Calculated properties

compound	space group	case	method	remark	result	experiment
Au₃InAg₁₂	Fmm2	-	hybrid DFT (HSE06)	-	DOS near EF (about ±0.4 eV) 0.228 states/eV per atom	-
In₂CrSe₄	Imma	neutral antisite In on the Cr sublattice (In(Cr)), cell size N_atoms = 28	hybrid DFT (HSE06)	-	DOS near EF (about ±0.4 eV) 0.178 states/eV per atom; near-EF spin polarization 14.79 %; total magnetization of the cell 11.85 μ_B; maximum atom-resolved spin moment 3.692 μ_B	-
Ru2Rh9Pt	P4/mmm	neutral Rh vacancy (site 1 of 4), 48-atom cell	DFT (PBEsol)	-	DOS near EF (about ±0.4 eV) 1.242 states/eV per atom	-
ScTiNi4Al2	P4/mmm	-	DFT (r2SCAN)	-	DOS near EF (about ±0.4 eV) 0.647 states/eV per atom	-
PaP₂	P4/nmm	Y substitutional on Pa (Y(Pa)), 1 out of 8	DFT (r2SCAN)	doubtful	DOS near EF (about ±0.4 eV) 0.583 states/eV per atom	-
IrRuMgGe	F4̄3m	Ca substitutional on Mg (Ca(Mg)), 1 out of 8	optB88-vdW	-	DOS near EF (about ±0.4 eV) 0.463 states/eV per atom	-
CuCo₉WTa	R3m	Zr substitutional on Ta (Zr(Ta)), 1 out of 4	r2SCAN+rVV10	-	DOS near EF (about ±0.4 eV) 0.758 states/eV per atom; near-EF spin polarization -61.75 %; total magnetization of the cell 39.76 μ_B; maximum atom-resolved spin moment 1.649 μ_B	-
tetragonal perovskite RuSrO₃	I4/mcm	-	DFT (PBEsol)	-	DOS near EF (about ±0.4 eV) 0.565 states/eV per atom; near-EF spin polarization -15.84 %; maximum atom-resolved spin moment 1.126 μ_B	RuSrO3 (Pnma): ordered moment = 1.4 μB (for Ru, at a low temperature, by neutron diffraction, on a powder)
NiYP₂	I4̄m2	Te substitutional on P (Te(P)), 1 out of 18	r2SCAN+SOC	-	DOS near EF (about ±0.4 eV) 0.301 states/eV per atom	-
AlGa₃Rh₄La₂	P4̄m2	neutral antisite Al on the Rh sublattice (Al(Rh)) (site 1 of 3), cell size N_atoms = 30	r2SCAN+D3(BJ)-ATM	-	DOS near EF (about ±0.4 eV) 0.585 states/eV per atom	-
Rh2AsBi	P21/c	neutral As vacancy, 32-atom cell	BEEF-vdW	-	DOS near EF (about ±0.4 eV) 0.565 states/eV per atom	-
NbO	Pm-3m	Zn substituting for Nb, 1 in 12	r2SCAN+rVV10	-	DOS near EF (about ±0.4 eV) 0.334 states/eV per atom	-